Simulation summary

orthorhombic Ba2In2O5 (Pmm2), Cd on the In site (CdIn) (6-fold site), 12.5% Cd by r2SCAN+D3(BJ) (remark: doubtful) -> total magnetization of the cell 0.111 μB, highest spin magnetic moment among all atomic sites 0.017 μB
orthorhombic MoPO4 (Cmcm), Mn on the Mo site (MnMo), 1 in 8 by LC-ωPBE (remark: not the ground state; doubtful: the cell isn't fully relaxed) -> calculated largest E_g near the Fermi energy 3.618 eV, calculated ε(lowest unoccupied) − ε(highest occupied) 0.000 eV, total magnetization of the cell 25 μB, highest spin magnetic moment among all atomic sites 4.367 μB
tetragonal Nb4NiPt (P4mm) by MACE-MPA-0 (machine-learned potential) -> B_0 204 GPa
tetragonal Y2Sc2CSb2 (100) (I4/mmm), 11.1 Å film by PBEsol -> workfunction 3.4 eV
orthorhombic Y6Zn5Sn (Immm) by LDA -> near-Fermi-level density of states (DOS, window half-width ≈ 0.4 eV) 0.774 states/eV per atom
TaPtCu4 (F-43m) by SOGGA -> near-Fermi-level density of states (DOS, window half-width ≈ 0.4 eV) 0.436 states/eV per atom
monoclinic Ba2LaNbO6 (C2/m), P on the O site (PO) (5-fold site), 1 in 24 by BLYP -> total magnetization of the cell 1 μB, highest spin magnetic moment among all atomic sites 0.560 μB
monoclinic Sn2Pb3Se5S (C2/m) by PBEsol -> ΔE_f -0.4 eV per atom
Cs2AgAuCl2F4 (Fmmm) by r2SCAN -> ΔE_f -1.7 eV per atom
rhombohedral CsPbAs (R3m) by SG4 (remark: doubtful) -> average ε_∞ 12.16, zero-frequency electronic refractive index (directional average) 3.487
trigonal HfTaSnS6 (P3m1) by optB88-vdW -> near-Fermi-level density of states (DOS, window half-width ≈ 0.4 eV) 0.239 states/eV per atom
trigonal Ta2NbCN2 (11-20) (P3m1), 5.9 Å film by r2SCAN -> near-Fermi-level density of states (DOS, window half-width ≈ 0.2 eV) 0.519 states/eV per atom
orthorhombic ZrMoN2 (Pnma), C on the N site (CN) (next to 3 Mo and 3 Zr), 1 in 16 by TM -> near-Fermi-level density of states (DOS, window half-width ≈ 0.4 eV) 0.282 states/eV per atom
orthorhombic AuAg12Sn3 (Amm2) by LDA -> near-Fermi-level density of states (DOS, window half-width ≈ 0.4 eV) 0.286 states/eV per atom
monoclinic Pd3Zn2O8 (110) (C2/m), 10.0 Å film by r2SCAN+rVV10 -> ionization potential (IP) 6.6 eV
tetragonal Zr3Fe2Cu (P4/mmm) by PBEsol -> near-Fermi-level density of states (DOS, window half-width ≈ 0.2 eV) 0.739 states/eV per atom
orthorhombic TiPtGe2 (110) (Pmc21), 8.9 Å film by r2SCAN -> near-Fermi-level density of states (DOS, window half-width ≈ 0.2 eV) 0.541 states/eV per atom
trigonal ordered InTe0.5Se0.5 (P-3m1), 2D slab, 1 layer by SevenNet-0+D3(BJ) (machine-learned potential) -> cleavage energy 0.3 J m-2
trigonal Nb3TeI7 (P3m1), 2D slab, 2 layers by HSE12s (remark: doubtful) -> ionization potential (IP) 4.6 eV
orthorhombic Mg2CdS2Se (010) (Cmc21), 7.1 Å film by PBEsol -> ionization potential (IP) 6.3 eV
hexagonal TiTe2 (P63mc), 2D slab, 2 layers by HSE12s+SOC -> calculated band gap E_g 0.0 eV; vs measured: bulk TiTe2 (P-3m1): band gap = 0 eV (metallic, no gap)
LiNbIrAl (F-43m), (110) surface, 4.3 Å film by PBEsol -> surface formation energy 2.3 J m-2
monoclinic Ag2TeSeS (Cm) by HSE06 -> near-Fermi-level density of states (DOS, window half-width ≈ 0.4 eV) 0.328 states/eV per atom
monoclinic ordered Al0.2Ga0.8P0.4As0.6 (Cm) by WC -> hole conductivity effective mass (directional harmonic mean) 0.291 m0
Mn6Co5Pt (Immm), (001) surface, 6.1 Å film by HISS -> near-Fermi-level density of states (DOS, window half-width ≈ 0.2 eV) 0.291 states/eV per atom, spin polarisation near the Fermi level -19.07 %, highest spin magnetic moment among all atomic sites 4.143 μB
rhombohedral LaYBi2 (11-20) (R-3m), 9.1 Å film by r2SCAN -> surface formation energy 0.9 J m-2
tetragonal Hf5Te4 (I4/m), I on the Te site (ITe), 1 in 12 by r2SCAN -> ΔE_sub 1.1 eV
MgVI4 (P2/m), sheet, 2 layers by LDA -> electron affinity 3.9 eV
monoclinic ScAu8Ag2 (100) (C2/m), 7.1 Å film by r2SCAN -> workfunction 4.3 eV
orthorhombic Ga6AlSb7 (Imm2), Zn on the Ga site (ZnGa) (site 2 of 3), 1 in 12 by MACE-MPA-0 (machine-learned potential) -> ΔE_sub 0.2 eV
monoclinic ordered Si4Sn1.5Ge1.5C (C2) by r2SCAN -> mean Ge–neighbor distance (4 nearest neighbors) 2.403 Å, mean Sn–neighbor distance (4 nearest neighbors) 2.545 Å
MAX-phase V2GaC, Nb on the Ga site (Nb_Ga), 1 in 8 by PBEsol -> near-Fermi-level density of states (DOS, window half-width ≈ 0.4 eV) 0.552 states/eV per atom